Simulation summary

We ran GFN1-xTB (tight binding) on GeSi4C5 [P3m1, trigonal] and found that its hole effective mass mh* harmonically averaged over directions is 0.966 mₑ.
When Ga2NSb [P3m1, trigonal] is calculated with DFT (PBE), the theoretical density is 6.034 g cm⁻³, the mean nearest-neighbor separation is 2.310 Å, the lattice parameter along the a axis is 3.189 Å and the Sb-site bond length averaged over the 4 nearest neighbours is 3.103 Å.
When a sheet of WReS4 is calculated with r2SCAN meta-GGA, the mean density of states in a window of roughly ±0.2 eV centred on EF is 0.549 states/eV per atom.
We ran PET-MAD-S 1.6 (machine-learned potential) on GaBPAs [R3m] and found that its average volume per atom is 16.8 Å3/atom.
We ran r2SCAN+rVV10 on NbMoSe4 [P-6m2, hexagonal] ((0001)-plane biaxial strain: -2.4%) and found that its mean density of states in a window of roughly ±0.2 eV centred on EF is 0.447 states/eV per atom.
When Ru2CoNi [P4/mmm, tetragonal] (with the lattice vectors of Fe2CoNi) is calculated with rSCAN, the magnetization M is 0.59 Bohr magnetons per atom.
When Hg2TeO3 [Pma2, orthorhombic] (P = 0.5 GPa) is calculated with HSE06@PBE (remark: doubtful: the step to a band edge, which was taken from another method's bands, may not hold here), the theoretical Eg^dir is 2.912 eV.
When cubic K2TeCl6 (P = 4 GPa) is calculated with DFT-LDA, the hole effective mass mh* harmonically averaged over directions is 1.259 mₑ.
When ScMn6Sn6 [P6/mmm, hexagonal] (alternating spin-up and spin-down (0001) planes) is calculated with optB86b-vdW, the mean density of states in a window of roughly ±0.4 eV centred on EF is 0.766 states/eV per atom and the maximum site-projected spin moment is 2.213 μ_B. In the lab, ScMn6Sn6 (P6/mmm) shows an ordered moment of 2.15 μB (powder, for Mn, 2 K, neutron diffraction).
We ran r2SCAN meta-GGA on BC8 Si and found that its polycrystalline transverse sound velocity is 5.485 km/s and its Debye temperature ΘD from the average sound velocity is 680.8 K. As measured, Si (Ia-3) has a Debye temperature of 517 K (polycrystal, calorimetric, low-temperature heat capacity). As measured, Si (Fd-3m) has a transverse speed of sound of 5.32 km/s (298 K, quasi-isotropic).
We ran SevenNet-l3i5+D3(BJ) (machine-learned potential) on AlLuO3 [P3m1, trigonal] and found that its heat of formation is -3.19 eV/atom.
We ran GW (G0W0 from PBE) on vacancy-ordered double perovskite Rb2SnBr6 [Fm-3m] and found that its theoretical Eg^dir is 3.062 eV.
When LiBe2Ge2 [P4/nmm] is calculated with SCAN, the theoretical bandgap energy is 0.00 eV.
We ran r2SCAN meta-GGA on Sr2SnFeO6 [Fm-3m] (remark: doubtful) and found that its average volume per atom is 12.4 Å3/atom.
When MgZn5O6 [P31m, trigonal] ((0001)-plane biaxial strain: -2.25%) is calculated with rigid-ion Morse (force field), the average volume per atom is 11.5 Å3/atom.
When FeRu [Pm-3m, cubic] is calculated with DFT (PBEsol), the average volume per atom is 12.5 Å3/atom.
We ran DFT (PBEsol) on RuCo2NiSi8 [Cmmm, orthorhombic] (P = 10 GPa) and found that its mean density of states in a window of roughly ±0.4 eV centred on EF is 0.301 states/eV per atom.
We ran AM05 on TaN [P6_3/mmc, hexagonal] ((0001)-plane biaxial strain: -4.5%) and found that its mean density of states in a window of roughly ±0.2 eV centred on EF is 0.177 states/eV per atom, its mean Fermi speed is 6.251 10⁵ m/s, its strain energy is 118.4 meV/atom and its avg. in-plane stress (+ = tension) is -43.64 GPa.
When Ta2O5 [Cmmm, orthorhombic] (uniaxial [100] strain of -0.8%) is calculated with DFT (PBEsol), the average volume per atom is 13.8 Å3/atom. Experiment gives unstrained Ta2O5 (Pmmm) a volume of 12.73 Å³/atom (diffraction).
We ran DFT (PBE) on GaCu [P3m1, trigonal] and found that its mean density of states in a window of roughly ±0.2 eV centred on EF is 0.332 states/eV per atom, its direction-averaged Drude plasma frequency is 7.898 eV, its ab-plane unscreened plasma frequency is 8.122 eV, its bare c-axis plasma frequency ωp,c is 7.430 eV, its orientationally averaged ρλ figure of merit is 8.502 10⁻¹⁶ Ω m² and its basal-plane resistivity scaling figure of merit (ρ0λ) is 7.849 10⁻¹⁶ Ω m².
When Mg5ZnO6 [Cmmm, orthorhombic] (P = 7.5 GPa) is calculated with optB88-vdW, the conduction-band effective mass is 0.34 mₑ.
When CdCrS2 [R3m, rhombohedral] is calculated with DFT-LDA, the mean density of states in a window of roughly ±0.2 eV centred on EF is 0.497 states/eV per atom, the mean Fermi speed is 2.973 10⁵ m/s, the spin polarization P close to the Fermi level is 99.81 % and the maximum site-projected spin moment is 3.559 μ_B.
When TaSbO5 [I4mm, tetragonal] is calculated with HSE06@PBE, the theoretical bandgap energy is 3.92 eV.
We ran vdW-DF-cx on C40 CrSi2 [P6222] (+3% uniaxial strain along [0001]) and found that its wavenumber of the lowest-lying optical phonon at the Brillouin zone centre (negative if imaginary) is 203.1 cm⁻¹.